First-principles data

| Compound | Symmetry | System | expt. | Method | Remark | Result |
|---|---|---|---|---|---|---|
| Hf2ZrCN2 | P-3m1 | - | - | DFT (PBEsol) | - | a-axis length 3.220 Å; c 7.884 Å; density 11.46 g/cm³; average nearest-neighbour interatomic distance 2.274 Å; shortest interatomic distance 2.270 Å |
| orthorhombic CuCoGe2 | Pmn2_1 | Pd incorporated on the Co sublattice (Pd_Co), 12.5% Pd-doped | - | DFT (PBEsol) | - | a-axis length 3.515 Å; cell length b 5.352 Å; c 5.828 Å; mean dopant–neighbour distance over the 10 closest atoms 2.645 Å; relative variation of the volume per atom 1.755 % |
| Al6PAs5 | Pm | Mg substituting for Al (site 5 of 6), 1 in 12 | - | DFT (r2SCAN) | - | a-axis length 6.904 Å; cell length b 4.022 Å; c 9.836 Å; mean dopant–neighbour distance over the 4 closest atoms 2.539 Å; relative variation of the volume per atom 1.406 % |
| monoclinic ordered Sc0.875In0.125N | P2/m | - | - | DFT (PBE) | - | a-axis length 5.555 Å; cell length b 3.211 Å; c 10.62 Å; conventional unit cell angle β 99.83 ° |
| tetragonal ZnS | I-4m2 | P incorporated on the S sublattice (P_S), doped with 12.5% phosphorus and biaxially strained by -1% in the (001) plane | - | DFT (PBEsol) | - | a-axis length 3.751 Å; c 5.444 Å; mean dopant–neighbour distance over the 4 closest atoms 2.292 Å; relative variation of the volume per atom 0.386 % |
| hexagonal NbSeTe | P6_3mc | - | - | PBE+D3(BJ) | - | a-axis length 3.511 Å; c 13.10 Å; density 7.110 g/cm³; average nearest-neighbour interatomic distance 2.654 Å; mean spacing of neighbouring layers 6.550 Å |
| monoclinic Pd2BaAs2 | P2/m | - | - | DFT (PBEsol) | - | a-axis length 4.331 Å; cell length b 4.331 Å; c 5.601 Å |
| tetragonal PtSrGe3 | I4mm | - | a = 4.486, c = 10.136 Å (BaNiSn3 type, powder, X-ray Rietveld refinement) | DFT (PBEsol) | - | a-axis length 4.486 Å; c 10.08 Å |
| rock-salt NaCl | Fm-3m | - | a = 5.64 Å | DFT (PBE) | - | a-axis length 5.702 Å |
| tetragonal GeSi5 | I-4m2 | - | - | DFT (PBE) | - | a-axis length 3.904 Å; c 16.55 Å |
| rhombohedral ordered Mg0.5Zn0.5Se | R3m | - | - | DFT (PBE) | - | a-axis length 4.141 Å; c 20.36 Å; density 4.081 g/cm³; average nearest-neighbour interatomic distance 2.509 Å; shortest interatomic distance 2.479 Å |
| wolframite-type MoMnO4 | P2/c | In incorporated on the Mn sublattice (In_Mn), substitution level 1/4 | - | DFT (PBEsol) | not the ground state | a-axis length 4.720 Å; cell length b 5.684 Å; c 4.976 Å; mean dopant–neighbour distance over the 6 closest atoms 2.147 Å; relative variation of the volume per atom 2.332 % |
| NiSbSe | P213 | - | a = 6.087 Å (diffraction) | DFT (PBEsol) | - | a-axis length 6.028 Å; density 7.867 g/cm³; average nearest-neighbour interatomic distance 2.476 Å; shortest interatomic distance 2.440 Å |
| Zr3CN2 | P-3m1 | - | - | DFT (PBEsol) | - | a-axis length 3.255 Å; c 7.942 Å |
| tetragonal ordered Sc0.8In0.2N | I4/m | Al incorporated on the Sc sublattice (Al_Sc), substitution level 1/12 | - | DFT (PBE) | - | a-axis length 7.178 Å; c 4.526 Å; mean dopant–neighbour distance over the 6 closest atoms 2.177 Å; relative variation of the volume per atom -1.528 % |
| cubic Al4RhRu3 | Im-3m | - | - | DFT (r2SCAN) | - | a-axis length 5.960 Å |
| WMoS2Se2 | Pm | Re substituting for Mo (site 2 of 2), 12.5% Re | - | r²SCAN+D3(BJ) | - | a-axis length 5.595 Å; cell length b 3.233 Å; c 12.71 Å; mean dopant–neighbour distance over the 6 closest atoms 2.441 Å; relative variation of the volume per atom -0.300 % |
| hexagonal VNb3C2N2 | P-6m2 | Bi incorporated on the Nb sublattice (Bi_Nb) (next to 3 C and 2 N), 8.33% Bi-doped | - | DFT (PBE) | - | a-axis length 3.664 Å; c 8.763 Å; mean dopant–neighbour distance over the 5 closest atoms 2.277 Å; relative variation of the volume per atom 3.232 % |
| In4TeSeS2 | P3m1 | P substituting for Se, under -1.5% of biaxial strain in the (0001) plane (on the ordered crystal's own axes), 1 in 4 | - | PBE+D3(BJ) | - | a-axis length 3.976 Å; c 16.45 Å; mean dopant–neighbour distance over the 3 closest atoms 2.505 Å; relative variation of the volume per atom -1.666 % |
| rutile VO2 | P4_2/mnm | W incorporated on the vanadium sublattice (W_V), substitution level 1/8 | - | DFT (PBE) | - | a-axis length 4.614 Å; c 2.887 Å; mean dopant–neighbour distance over the 6 closest atoms 1.933 Å; relative variation of the volume per atom 3.117 % |
| Co | - | (10-10) film, about 11 Å thick | - | DFT (PBE) | - | a-axis length 2.493 Å; cell length b 4.023 Å; average nearest-neighbour interatomic distance 2.445 Å; height difference Δz between the highest and lowest atoms 9.179 Å |
| NbWMo2S8 | Pmm2 | - | - | PBE+D3(BJ) | - | a-axis length 3.187 Å; cell length b 11.94 Å; c 5.530 Å |
| tetragonal CsBr | I4/mmm | Se incorporated on the Br sublattice (Se_Br), biaxial ε∥ = -1.5% on (001), doping level 1/16 | - | DFT (PBE) | - | a-axis length 5.145 Å; c 7.446 Å; mean dopant–neighbour distance over the 6 closest atoms 3.686 Å; relative variation of the volume per atom 0.179 % |
| B2 IrAl | Pm-3m | - | a = 2.985 Å (B2), density = 13.709 g/cm³ (X-ray) | DFT (PBEsol) | - | a-axis length 2.990 Å; density 13.61 g/cm³; average nearest-neighbour interatomic distance 2.590 Å; average distance between Al and its 8 nearest neighbours 2.590 Å |
| orthorhombic NbTa2Si6 | C222 | - | - | DFT (PBE) | - | a-axis length 4.807 Å; cell length b 8.329 Å; c 6.599 Å; density 7.834 g/cm³; average nearest-neighbour interatomic distance 2.583 Å; shortest interatomic distance 2.566 Å |
| orthorhombic EuCsSi4 | Pmmm | - | - | DFT (PBEsol) | - | a-axis length 3.886 Å; cell length b 4.285 Å; c 9.511 Å |
| spinel MgGa2O4 | Fd-3m | - | a = 8.3 Å (H1_1 (spinel type), diffraction) | DFT-LDA | - | a-axis length 8.260 Å |
| trigonal ZrHf2S5Se | P3m1 | As incorporated on the S sublattice (As_S) (site 4 of 5), substitution level 1/20 | - | PBE+D3(BJ) | - | a-axis length 3.621 Å; c 17.43 Å; mean dopant–neighbour distance over the 3 closest atoms 2.648 Å; relative variation of the volume per atom -0.283 % |
| orthorhombic AlSr3As3 | Cmce | Ga incorporated on the Al sublattice (Ga_Al), substitution level 1/4 | - | DFT (r2SCAN) | - | a-axis length 19.25 Å; cell length b 6.585 Å; c 12.75 Å; mean dopant–neighbour distance over the 4 closest atoms 2.509 Å; relative variation of the volume per atom -0.024 % |
| orthorhombic ordered Sn0.125Ge0.875 | Pmm2 | - | - | DFT (PBE) | - | a-axis length 4.147 Å; cell length b 13.64 Å; c 7.184 Å |
| trigonal SnZrS3Te | P3m1 | Al incorporated on the Sn sublattice (Al_Sn) (next to 6 S), substitution level 1/6 | - | PBE+D3(BJ) | - | a-axis length 3.689 Å; c 23.90 Å; mean dopant–neighbour distance over the 6 closest atoms 2.468 Å; relative variation of the volume per atom -2.550 % |
| monoclinic Sn2CuAg5 | Pm | Cd incorporated on the Sn sublattice (Cd_Sn) (site 4 of 4), 25% Cd-doped | - | DFT (r2SCAN) | - | a-axis length 7.811 Å; cell length b 4.723 Å; c 7.824 Å; mean dopant–neighbour distance over the 12 closest atoms 2.940 Å; relative variation of the volume per atom -1.337 % |